Calculated properties

Calculations on Th2NiZnGe2 [Pmm2] with r2SCAN (remark: the magnetic order is undecided) yield a largest atomic moment of 0.07 μB, a magnetisation of 0.04 T, a size of the spin polarisation at Fermi level of 6 % and a lead of parallel spins over the best other order of 3 meV per magnetic atom.

With r2SCAN+rVV10, we obtain for CuVP2S6 [#1] (remark: the magnetic order is undecided) a largest atomic moment of 1.72 μB, a magnetisation of 0.12 T and a lead of parallel spins over the best other order of 1 meV per magnetic atom.

With r2SCAN, we obtain for TiNiB3 (titanium nickel boride) [#63] (remark: the magnetic order is undecided) a largest atomic moment of 0.23 μB, a magnetisation of 0.09 T, a size of the spin polarisation at Fermi level of 20 % and a lead of parallel spins over the best other order of 1 meV per magnetic atom.

With r2SCAN+U, we obtain for Ba3VO6 (barium vanadium oxide) [#36] (remark: the magnetic order is undecided) a largest atomic moment of 0.51 μB and a magnetisation of 0.06 T.

With r2SCAN, we obtain for Cu3Au-type Ni3In a largest atomic moment of 0.36 μB, a magnetisation of 0.21 T, a size of the spin polarisation at Fermi level of 65 % and a lead of parallel spins over the best other order of 25 meV per magnetic atom.

Calculations on α-manganese(II) molybdate with HSE06 yield a largest atomic moment of 4.20 μB, a magnetisation of 0.00 T and a lead of parallel spins over the best other order of -5 meV per magnetic atom.

Experiment gives Co0.75Mn0.25 (alloy, Fm-3m) an ordered moment of 0.6 μB (for Co, average moment) and a saturation moment per atom of 0.5 μB (magnetisation). Calculations on MnCo3 intermetallic [#59] with r2SCAN yield a largest atomic moment of 3.38 μB, a magnetisation of 2.23 T, a size of the spin polarisation at Fermi level of 69 % and a lead of parallel spins over the best other order of 56.5 meV per magnetic atom.

Calculations on VFe3Si2 [P-3m1] with r2SCAN yield a largest atomic moment of 1.40 μB, a magnetisation of 0.00 T, a size of the spin polarisation at Fermi level of 0.00 % and a lead of parallel spins over the best other order of -28 meV per magnetic atom.